Simulation summary

SevenNet-0 (machine-learned potential) gives Ti2Ta2Nb2C3 (No. 12) (+1.5% uniaxial deformation along [100]) a volume of 14.0 Å³/atom.
r2SCAN+D3(BJ) gives C8H10N2O6 (No. 1) (-2.4% uniaxial deformation along [100]) a volume of 8.9 Å³/atom. Experiment gives unstrained C8H10N2O6 (P1) a volume of 9.63 Å³/atom (293 K, diffraction).
GGA-PBEsol gives SrCu2O3 (Pmmn) a volume of 13.1 Å³/atom.
LAK gives CaSbO3 (R-3) a volume of 13.9 Å³/atom.
GGA-PBEsol gives Ti5Pt3Ni2Ge5 (No. 5) (under an applied pressure of 10 GPa) a volume of 15.4 Å³/atom.
GGA-PBEsol predicts that Nb3WFe2 (P4/mmm) (spins ferromagnetic) has a volume of 14.8 Å³/atom.
PET-OMat-S (machine-learned potential) gives germanium carbide (No. 156) (under an applied pressure of 20 GPa) a volume of 11.1 Å³/atom.
BLYP gives eta2-AlCu (C2/m) (+2.25% biaxial strain in the (001) plane) a volume of 15.1 Å³/atom. Experimentally, unstrained AlCu (C2/m) has a volume of 14.03 Å³/atom (diffraction).